TeZn (P6₃mc), 2 GPa
functional: PBEsol
cell parameter a: 4.237 Å
lattice parameter c: 20.80 Å
density: 5.946 g/cm3
average nearest-neighbor distance ⟨dNN⟩: 2.594 Å
shortest Zn nearest-neighbour distance: 2.592 Å
longest Zn bond length in the first coordination shell: 2.604 Å
experimental value: TeZn (F-43m) at ambient pressure: density = 5.51 g/cm³ (300 K)

Al₃B₃N₈Sc₂ (Pm)
functional: HSE06
theoretical energy gap: 3.46 eV

MnTi2SnO6 (R3), +1.5% biaxial strain in the (0001) plane
functional: SevenNet-0 (machine-learned potential)
cell volume per atom: 12.4 Å3/atom

Ruddlesden–Popper F₄K₂Ni, (001) plane strained biaxially by +2.4%
functional: PBEsol
cell parameter a: 4.101 Å
lattice parameter c: 12.76 Å
density: 3.294 g/cm3
average nearest-neighbor distance ⟨dNN⟩: 2.169 Å
shortest F nearest-neighbour distance: 1.970 Å
longest F bond length in the first coordination shell: 2.051 Å
experimental value: unstrained F4K2Ni (F4K2Ni type, I4/mmm): a = 4.013, c = 13.088 Å

ordered TiS₁.₅Se₀.₅, free-standing 2D crystal
functional: PBE
conduction band minimum below the vacuum level: 5.92 eV

ordered Zn₀.₇₅Hg₀.₂₅Se (Pm), (010) plane strained biaxially by -1%
functional: PBE+D3(BJ)
theoretical energy gap: 0.59 eV

Co₃MgO₄ (P3m1)
functional: MACE-MPA-0 (machine-learned potential)
remark: not the ground state
GH: 47.45 GPa
Young's modulus E in the Hill approximation: 127.9 GPa
C11: 216.8 GPa
C12: 122.2 GPa
C13: 102.1 GPa
C33: 185.3 GPa

fluorite-type H₂Nb (Fm3̄m)
functional: PBEsol
C44: 91.86 GPa
Poisson's ratio (Voigt–Reuss–Hill average): 0.311
longitudinal wave speed cL in a polycrystal: 6.667 km s⁻¹
transverse sound velocity vt of the polycrystalline aggregate: 3.495 km s⁻¹
θD^el: 590.2 K

SnGeO2S2 (Cmmm), at 16 GPa
functional: MACE-MPA-0 (machine-learned potential)
cell volume per atom: 14.0 Å3/atom

GaSbBr (P-3m1)
functional: vdW-DF-C09
average DOS within approximately ±0.2 eV of the Fermi level: 0.419 states/eV per atom

Pb2HfTiO6 (P4mm)
functional: PBE
orientationally averaged effective hole mass (harmonic average): 0.556 m_e

S₂W (R3m), 3 GPa
functional: vdW-DF
cell volume per atom: 18.4 Å3/atom
experimental value: S2W (R3m) at ambient pressure: volume = 17.74 Å³/atom (diffraction)

Ba₂O₆SnTi (P4mm), (001) plane strained biaxially by -1%
functional: PBE
theoretical smallest direct gap: 2.841 eV

B2 AuMn (Pm3̄m)
functional: rVV10
remark: not the ground state
θD^el: 209.5 K

ordered Ga₀.₅Al₀.₅P (P4̄m2)
functional: LDA
ε(0): 11.5

Cl₆FeRu, free-standing 2D crystal
functional: RPBE
remark: doubtful
total magnetic moment per atom: 0.47 μ_B/atom

CoMo₂Ru (P4/mmm)
functional: optB86b-vdW
cell volume per atom: 13.6 Å3/atom

GaI₃O₉ (P6₃), (0001) plane strained biaxially by +3.6%
functional: PBE
CBM effective mass: 1.07 m_e

Li₇O₆Ta (R3)
functional: PBEsol
remark: doubtful: the differences between the cells may be largely numerical noise or rounding
orientationally averaged effective hole mass (harmonic average): 1.157 m_e

C₂N₃Zr₅ (R3̄m), (0001) plane strained biaxially by -1.5%
functional: PBE
out-of-plane strain normal to (0001): 0.951 %

baddeleyite-type TiO2 (P21/c)
functional: PET-OMat-S+D3(BJ) (machine-learned potential)
relative energy vs. the P42/nmc polymorph: -78.34 meV atom⁻¹

AlCdInO₄ (R3m)
functional: r²SCAN+D4
theoretical smallest direct gap: 1.605 eV

Ni₂O₄Zn (Imma)
functional: PBE
average DOS within approximately ±0.4 eV of the Fermi level: 0.557 states/eV per atom
degree of spin polarisation around EF: 14.09 %
maximum local spin moment: 1.003 μ_B

ordered InP₀.₂Sb₀.₈ (R3m), ε_[0001] = -1.5%, uniaxial
functional: PBE
cell parameter a: 4.616 Å
lattice parameter c: 55.51 Å
density: 5.311 g/cm3
average nearest-neighbor distance ⟨dNN⟩: 2.774 Å
shortest P nearest-neighbour distance: 2.574 Å
longest P bond length in the first coordination shell: 2.743 Å